Calculated properties

With PW91, we obtain for La2Pt3Pd3 (P-4m2) (-1% biaxial strain in the (100) plane) (remark: doubtful) a DOS within ~0.2 eV of EF of 0.430 states/eV per atom.
With GGA-PBEsol, we obtain for Ta3NbO10 (Amm2) (external pressure of 1.5 GPa) a cell volume per atom of 16.9 A^3/atom.
With PBEsol+U, we obtain for fluorite PrO2 (Fm-3m) (at 8 GPa) (remark: without LO-TO splitting) a maximum zone-center phonon frequency (no LO-TO splitting) of 653 cm-1.
Calculations on SnC (P63mc) ((0001) plane strained biaxially by +3%, remaining dimensions unchanged) with GLLB-SC yield a CBM effective mass of 0.05 m_e.
Calculations on L11 NiCu with GGA-PBEsol (remark: doubtful) yield a magnetic moment of 0.04 μB per atom.
With rSCAN, we obtain for LaAgO3 (Pm-3m) a cell volume per atom of 13.3 A^3/atom.
Calculations on tetragonal WO3 (P4/ncc) with PET-OMat-S (machine-learned potential) (remark: doubtful) yield a cell volume per atom of 14.3 A^3/atom. In the lab, it shows a volume of 13.74 Å³/atom (diffraction).
Calculations on La2Ag2ZnSn (Pc) with r²SCAN yield an enthalpy of formation of -0.46 eV/atom.
With GGA-PBE, we obtain for WC-type NbN a lattice parameter a of 2.961 Å, a unit-cell edge length c of 2.882 Å, a density of 8.111 g/cm³, a ⟨dNN⟩ of 2.236 Å and a minimum nearest-neighbour distance for Nb of 2.236 Å. Experiment gives it a = 2.95, c = 2.772 Å (WC type, N-deficient, NbN0.80-NbN0.90). Experiment gives NbN (hexagonal) a density of 8.43 g/cm³.
With MACE-MPA-0 (machine-learned potential), we obtain for InAl5N5Sb (P3m1) (under biaxial strain of +1% in the (0001) plane) a cell volume per atom of 13.8 A^3/atom.
Calculations on CdCrO2 (Cmmm) with GGA-PBEsol yield a DOS within ~0.4 eV of EF of 0.254 states/eV per atom, a spin polarisation near the Fermi level of -21.35 % and a maximum site-projected spin moment of 3.272 μB.
Calculations on Pb2ZrHfO6 (Amm2) (on the lattice of Pb2ZrTiO6) with GGA-PBEsol yield a computed lowest direct bandgap of 2.167 eV.
Calculations on cobalt pentlandite (Co9S8) (uniaxially strained by -1% along [001]) with r²SCAN yield a density of 5.725 g/cm³, a ⟨dNN⟩ of 2.123 Å, a minimum first-shell distance around Co of 2.076 Å, a maximum first-shell bond length around cobalt of 2.458 Å and a mean lateral strain ε_lat of 0.275 %. When unstrained Co9S8 (Fm-3m) is measured, the density is 5.321 g/cm³ (pycnometry).
Calculations on FeIr3 (Pm-3m) with LDA (remark: not the ground state; doubtful) yield a ⟨vF⟩ of 3.494 10⁵ m/s.
Calculations on Ga2NP (P3m1) with PET-MAD-S 1.6 (machine-learned potential) (remark: without LO-TO splitting) yield a maximum zone-center phonon frequency (no LO-TO splitting) of 573 cm-1.
Calculations on In2Ga2Sb3P (R3m) (uniaxially strained by +1.5% along [11-20]) with GGA-PBE (remark: doubtful) yield a strain energy per atom of 0.554 meV/atom.